Computed values

Sn₄Ge₃Si₅ in #8 by r²SCAN -> calculated maximum bandgap in the neighbourhood of the Fermi energy 0.317 eV
stishovite (SiO2) in P42/mnm by HSE -> calculated maximum bandgap in the neighbourhood of the Fermi energy 7.492 eV, calculated energy gap between occupied and unoccupied states 7.492 eV [expt.: optical gap 8.75 eV (single crystal, 290 K, optical absorption threshold)]
Zn₂MgO₃ in #156 by GGA-PBE -> calculated maximum bandgap in the neighbourhood of the Fermi energy 1.206 eV, calculated energy gap between occupied and unoccupied states 1.206 eV [expt.: Zn2MgO3 (alloy, P63mc): band gap 3.99 eV (film, optical transmission)]
tetragonal silicon disulfide, neutral V(S), periodic cell with 30 atoms by HSE06@PBE -> calculated maximum bandgap in the neighbourhood of the Fermi energy 3.859 eV, calculated energy gap between occupied and unoccupied states 3.859 eV
silver carbonate in #11, neutral Agᵢ, periodic cell with 36 atoms by LDA -> calculated maximum bandgap in the neighbourhood of the Fermi energy 0.234 eV, calculated energy gap between occupied and unoccupied states 0.000 eV [expt.: undoped Ag2CO3 (monoclinic, P21/m): band gap 2.5 eV]
2H-zinc selenide, I(Se), 1-in-18 replacement by rev-vdW-DF2 -> calculated maximum bandgap in the neighbourhood of the Fermi energy 1.199 eV, calculated energy gap between occupied and unoccupied states 0.000 eV [expt.: undoped ZnSe (wurtzite, P63mc): band gap 2.8 eV (0 K, direct)]
ordered Mg₀.₅Cd₀.₅S₀.₅Se₀.₅ in #156, neutral V(Mg), periodic cell with 36 atoms by rev-vdW-DF2 -> calculated maximum bandgap in the neighbourhood of the Fermi energy 1.508 eV, calculated energy gap between occupied and unoccupied states 0.000 eV
MgZnSi2O6 in R3, Ga substituting for Si (site 2 of 2), 12.5% Ga by PBE+D3(BJ) -> calculated maximum bandgap in the neighbourhood of the Fermi energy 4.140 eV, calculated energy gap between occupied and unoccupied states 0.000 eV
ordered Si₀.₅Ge₀.₅ in #6 by WC -> calculated maximum bandgap in the neighbourhood of the Fermi energy 0.230 eV, calculated energy gap between occupied and unoccupied states 0.230 eV [expt.: Si0.5Ge0.5 (alloy, amorphous): optical gap 1.43 eV (film, hydrogenated a-Si,Ge:H, about 50 at.% Ge, magnetron sputtered, Tauc plot)]
orthorhombic calcium manganite by GGA-PBE (remark: not the ground state) -> calculated maximum bandgap in the neighbourhood of the Fermi energy 0.572 eV, calculated energy gap between occupied and unoccupied states 0.572 eV [expt.: optical gap 1.55 eV (at room temperature, from the onset of optical conductivity)]
Bi3SbSeTe5 in P1, Ti substituting for Bi (next to 1 Se and 5 Te), 1 in 9 by PBE+D3(BJ) (remark: doubtful: the moment doesn't fit the electron count, so bands are partly filled on this k-mesh) -> calculated maximum bandgap in the neighbourhood of the Fermi energy 0.365 eV, calculated energy gap between occupied and unoccupied states 0.000 eV
2H-tungsten diselenide in #194 by GGA-PBEsol -> calculated maximum bandgap in the neighbourhood of the Fermi energy 0.814 eV, calculated energy gap between occupied and unoccupied states 0.814 eV [expt.: band gap 1.3 eV (2H, time-resolved ARPES)]
AgNaClBr in #160, Pb(Ag), doped with 25% lead by LDA -> calculated maximum bandgap in the neighbourhood of the Fermi energy 2.040 eV, calculated energy gap between occupied and unoccupied states 0.000 eV
magnesium germanium nitride in #160, neutral Geᵢ, periodic cell with 28 atoms by GGA-PBEsol -> calculated maximum bandgap in the neighbourhood of the Fermi energy 1.104 eV, calculated energy gap between occupied and unoccupied states 1.104 eV [expt.: MgGeN2 (Pna21): band gap 4.28 eV (film, optical transmittance)]
BiSrS₂F, neutral V(S) (5-fold site) in a sheet, periodic cell with 20 atoms by GGA-PBEsol (remark: doubtful) -> calculated maximum bandgap in the neighbourhood of the Fermi energy 0.230 eV
ordered MoS₁.₅Te₀.₅ in #156, Nb(Mo) (next to 6 S), 1-in-8 replacement by PBE+D3(BJ) -> calculated maximum bandgap in the neighbourhood of the Fermi energy 0.242 eV, calculated energy gap between occupied and unoccupied states 0.000 eV
carbon in #141, Ga(C), doped at 1 in 32, biaxially strained by -1% in the (001) plane by GGA-PBEsol -> calculated maximum bandgap in the neighbourhood of the Fermi energy 2.800 eV, calculated energy gap between occupied and unoccupied states 0.000 eV [expt.: undoped C (diamond, Fd-3m): band gap 5.3 eV (298 K)]
CaPtO3 in Cmcm, neutral Ca-on-Pt antisite, 30-atom cell by r²SCAN -> calculated maximum bandgap in the neighbourhood of the Fermi energy 1.106 eV, calculated energy gap between occupied and unoccupied states 0.000 eV
ordered AlP₀.₅Sb₀.₅ in #160, neutral P(Al) (next to 1 P and 3 Sb), periodic cell with 28 atoms by HSE06@PBE (remark: doubtful) -> calculated maximum bandgap in the neighbourhood of the Fermi energy 0.636 eV
ordered Sc₀.₂₅Al₀.₂₅In₀.₅N in #10, Cd(In) (site 2 of 2), 1 in every 8, with -1% equibiaxial strain parallel to (001) in the ordered crystal's frame by r²SCAN -> calculated maximum bandgap in the neighbourhood of the Fermi energy 1.337 eV, calculated energy gap between occupied and unoccupied states 0.000 eV
Ga4Se3S in P3m1 by PBE+D3(BJ) -> calculated maximum bandgap in the neighbourhood of the Fermi energy 0.920 eV, calculated energy gap between occupied and unoccupied states 0.920 eV
t-zirconium dioxide, P(O), doped with 6.25% phosphorus by GGA-PBE -> calculated maximum bandgap in the neighbourhood of the Fermi energy 1.508 eV, calculated energy gap between occupied and unoccupied states 0.321 eV [expt.: undoped ZrO2 (tetragonal, P42/nmc): band gap 5.8 eV]
ordered Mg₀.₂₅Cd₀.₂₅Zn₀.₅O in #6, Cu(Zn) (site 1 of 2), doped with 12.5% copper by revPBE+D3(BJ) (remark: doubtful) -> calculated maximum bandgap in the neighbourhood of the Fermi energy 0.765 eV
HfGeO4 in I41/a, Sb substituting for Ge, 1 in 4 by HSE -> calculated maximum bandgap in the neighbourhood of the Fermi energy 2.590 eV, calculated energy gap between occupied and unoccupied states 1.063 eV, total spin magnetic moment of the cell 0.981 μB, maximum local spin moment 0.262 μB